Crystal & Symmetry & System & Functional & Remark & Result & measured \\
\hline
GeS$_{2}$ (germanium disulfide) & Fdd2 & Pt$_{\mathrm{Ge}}$ (site 2 of 2), 1 of 12 replaced & HSEsol & - & calculated largest spacing between adjacent energy levels near the Fermi level 1.251 eV; calculated energy separation between the highest filled and lowest empty states 1.251 eV & undoped GeS2 (phase not stated): band gap = 3.4 eV \\
V$_{2}$O$_{5}$ (vanadium pentoxide) & C2/m & - & r2SCANh & - & calculated largest spacing between adjacent energy levels near the Fermi level 3.012 eV; calculated energy separation between the highest filled and lowest empty states 3.012 eV & V2O5 (orthorhombic layered (Pmmn)): optical gap = 2.24 eV (optical transmission) \\
hexagonal GeSb4Te7 & P-3m1 & Cd substituting for Sb (site 1 of 2), 1 in 16 & HSE06 hybrid DFT & - & calculated largest spacing between adjacent energy levels near the Fermi level 0.592 eV; calculated energy separation between the highest filled and lowest empty states 0.000 eV & GeSb4Te7 (amorphous): optical gap = 0.5 eV (film, optical transmission) \\
MgMn4O8 & C2 & S substituting for O (site 4 of 4), 1 in 16 & GGA-PBEsol & - & calculated largest spacing between adjacent energy levels near the Fermi level 0.465 eV; calculated energy separation between the highest filled and lowest empty states 0.465 eV & - \\
Al1 Ga1 N4 Sc2 & I-4 & V$_{\mathrm{Al}}$ (q = 0), cell size N$_{atoms}$ = 32 & HISS & - & calculated largest spacing between adjacent energy levels near the Fermi level 2.132 eV; calculated energy separation between the highest filled and lowest empty states 0.000 eV; M$_{tot}$ per cell 1 Bohr magnetons; maximum local spin moment 0.188 Bohr magnetons & - \\
thortveitite-type Sc2Ge2O7 & C2/m & Pb substituting for Sc, 25% Pb & HSE06 hybrid DFT & doubtful: a hybrid seldom loses a moment, so this one has probably kept a false state from its start & calculated largest spacing between adjacent energy levels near the Fermi level 3.700 eV; calculated energy separation between the highest filled and lowest empty states 0.000 eV; M$_{tot}$ per cell 0.000 Bohr magnetons; maximum local spin moment 0.000 Bohr magnetons & - \\
Hg1 Mg2 Se5 Zn2 & I-4m2 & I$_{\mathrm{Se}}$ (next to 4 Mg), 1 of 25 replaced & HSE06 hybrid DFT & - & calculated largest spacing between adjacent energy levels near the Fermi level 1.658 eV; calculated energy separation between the highest filled and lowest empty states 0.000 eV & - \\
Al1 As7 Ga2 In4 & Cm & Ga$_{\mathrm{i}}$ (q = 0), cell size N$_{atoms}$ = 42 & HSE06 hybrid DFT & - & calculated largest spacing between adjacent energy levels near the Fermi level 0.689 eV; calculated energy separation between the highest filled and lowest empty states 0.000 eV & - \\
In1 K1 P1 & C2/m & Na$_{\mathrm{K}}$, 1 of 12 replaced & r2SCAN meta-GGA & - & calculated largest spacing between adjacent energy levels near the Fermi level 0.874 eV; calculated energy separation between the highest filled and lowest empty states 0.874 eV & - \\
LiNbO3-type ZnGeO3 & R3c & Rh substituting for Ge, 25% Rh & DD-PBE0 & - & calculated largest spacing between adjacent energy levels near the Fermi level 1.744 eV; calculated energy separation between the highest filled and lowest empty states 1.660 eV; M$_{tot}$ per cell 1 Bohr magnetons; maximum local spin moment 0.628 Bohr magnetons & - \\
Rb2CuVS4 & Fddd & Sn substituting for V, 1 in 4 & HISS & - & calculated largest spacing between adjacent energy levels near the Fermi level 1.490 eV; calculated energy separation between the highest filled and lowest empty states 1.235 eV; M$_{tot}$ per cell 1 Bohr magnetons; maximum local spin moment 0.456 Bohr magnetons & - \\
Li2 Mg1 O4 Ti1 & I-4m2 & Li$_{\mathrm{i}}$ (q = 0), cell size N$_{atoms}$ = 40 & DFT-LDA & - & calculated largest spacing between adjacent energy levels near the Fermi level 2.283 eV; calculated energy separation between the highest filled and lowest empty states 0.000 eV & - \\
Pt2 S3 Se5 V2 & Cm & Te$_{\mathrm{S}}$ (site 2 of 3), 1 of 6 replaced & HSE06+D3(BJ) & - & calculated largest spacing between adjacent energy levels near the Fermi level 0.467 eV; calculated energy separation between the highest filled and lowest empty states 0.467 eV; M$_{tot}$ per cell 4 Bohr magnetons; maximum local spin moment 1.492 Bohr magnetons & - \\
ordered CdSe$_{0.5}$Te$_{0.5}$ & P3m1 & S$_{\mathrm{Te}}$, 1 of 9 replaced & GGA-PBEsol & - & calculated largest spacing between adjacent energy levels near the Fermi level 0.238 eV; calculated energy separation between the highest filled and lowest empty states 0.238 eV & - \\
4H-tin disulfide & P6$_{3}$mc & Hf$_{\mathrm{Sn}}$, 1 of 8 replaced & ωB97X & - & calculated largest spacing between adjacent energy levels near the Fermi level 6.075 eV; calculated energy separation between the highest filled and lowest empty states 6.075 eV & undoped SnS2 (4-layer polytype, P63mc): band gap = 2.22 eV (optical absorption) \\
As2 Mg2 Zn1 & P3m1 & Be$_{\mathrm{Mg}}$ (6-fold site), 1 of 12 replaced & B3LYP & - & calculated largest spacing between adjacent energy levels near the Fermi level 1.626 eV; calculated energy separation between the highest filled and lowest empty states 1.626 eV & - \\
In2GaAlN4 & Amm2 & - & revPBE0 & - & calculated largest spacing between adjacent energy levels near the Fermi level 2.518 eV; calculated energy separation between the highest filled and lowest empty states 2.518 eV & - \\
Pb6 S1 Se6 Sn1 & Cm & V$_{\mathrm{Se}}$ (q = 0) (site 2 of 6), cell size N$_{atoms}$ = 42 & HSE06 hybrid DFT & - & calculated largest spacing between adjacent energy levels near the Fermi level 0.487 eV; calculated energy separation between the highest filled and lowest empty states 0.487 eV & - \\
CsGdMnSe3 & Cmcm & neutral Se vacancy (next to 2 Mn), 36-atom cell & HSE06 hybrid DFT & not the ground state; doubtful & calculated largest spacing between adjacent energy levels near the Fermi level 1.618 eV & - \\
As2 Cu3 Fr3 & R-3m & - & r2SCAN meta-GGA & - & calculated largest spacing between adjacent energy levels near the Fermi level 1.452 eV; calculated energy separation between the highest filled and lowest empty states 1.452 eV & - \\
Ge1 In1 Sb1 Te4 & - & Ni$_{\mathrm{In}}$ in a sheet, 1 of 4 replaced & HSE06 hybrid DFT & - & calculated largest spacing between adjacent energy levels near the Fermi level 0.406 eV; calculated energy separation between the highest filled and lowest empty states 0.000 eV; maximum local spin moment 1.128 Bohr magnetons & - \\
two-layer pseudowollastonite (CaSiO3) & C2/c & Au substituting for Si (site 2 of 2), 1 in 6 & DD-r2SCANH & doubtful & calculated largest spacing between adjacent energy levels near the Fermi level 3.864 eV & - \\
Si11 Sn1 & P31m & O$_{\mathrm{i}}$ (q = 0), cell size N$_{atoms}$ = 36 & r2SCAN meta-GGA & - & calculated largest spacing between adjacent energy levels near the Fermi level 0.541 eV; calculated energy separation between the highest filled and lowest empty states 0.541 eV & - \\
monoclinic Y2O3 & C2/m & Cd substituting for Y (site 1 of 3), 1 in 18 & HSE06 hybrid DFT & - & calculated largest spacing between adjacent energy levels near the Fermi level 4.812 eV; calculated energy separation between the highest filled and lowest empty states 0.373 eV; M$_{tot}$ per cell 1 Bohr magnetons; maximum local spin moment 0.295 Bohr magnetons & undoped Y2O3 (Ia-3): band gap = 5.6 eV (approximate value) \\
zero-dimensional perovskite tetracesium lead hexabromide & R-3c & Au$_{\mathrm{Pb}}$, 1 of 4 replaced & HSE06 hybrid DFT & - & calculated largest spacing between adjacent energy levels near the Fermi level 2.439 eV; calculated energy separation between the highest filled and lowest empty states 1.506 eV; M$_{tot}$ per cell 1 Bohr magnetons; maximum local spin moment 0.406 Bohr magnetons & undoped Cs4PbBr6 (R-3c): optical gap = 3.94 eV (single crystal, 295 K, optical absorption) \\
Li2CdSiO4 & Pmn21 & Sb substituting for Si, 1 in 4 & HSE06 hybrid DFT & - & calculated largest spacing between adjacent energy levels near the Fermi level 3.390 eV; calculated energy separation between the highest filled and lowest empty states 0.000 eV & - \\
AsP5 & - & neutral P-on-As antisite in a sheet, 30-atom cell & HSE06 hybrid DFT & - & calculated largest spacing between adjacent energy levels near the Fermi level 1.702 eV; calculated energy separation between the highest filled and lowest empty states 1.702 eV & - \\
C1 N2 O2 Y2 & P6$_{3}$/mmc & V$_{\mathrm{C}}$ (q = 0), cell size N$_{atoms}$ = 42 & HSE06 hybrid DFT & - & calculated largest spacing between adjacent energy levels near the Fermi level 2.782 eV; calculated energy separation between the highest filled and lowest empty states 2.302 eV; M$_{tot}$ per cell 2 Bohr magnetons; maximum local spin moment 0.399 Bohr magnetons & - \\
CaAl$_{2}$O$_{4}$ (monocalcium aluminate) & P2$_{1}$/m & Ta$_{\mathrm{Ca}}$, 1 of 4 replaced & DD-RSH-CAM & - & calculated largest spacing between adjacent energy levels near the Fermi level 4.500 eV; calculated energy separation between the highest filled and lowest empty states 2.625 eV; M$_{tot}$ per cell 1 Bohr magnetons; maximum local spin moment 0.681 Bohr magnetons & - \\
scheelite-type rubidium perrhenate & - & Mo$_{\mathrm{Re}}$, 1 of 8 replaced & r2SCAN meta-GGA & - & calculated largest spacing between adjacent energy levels near the Fermi level 4.199 eV; calculated energy separation between the highest filled and lowest empty states 0.206 eV & - \\
C1 Ge1 Si8 & Cm & - & HSE06 hybrid DFT & - & calculated largest spacing between adjacent energy levels near the Fermi level 0.290 eV; calculated energy separation between the highest filled and lowest empty states 0.290 eV & - \\
Pb3S2Se & C2/c & As substituting for Se, 1 in 6 & HSE06 hybrid DFT & - & calculated largest spacing between adjacent energy levels near the Fermi level 0.561 eV; calculated energy separation between the highest filled and lowest empty states 0.000 eV & - \\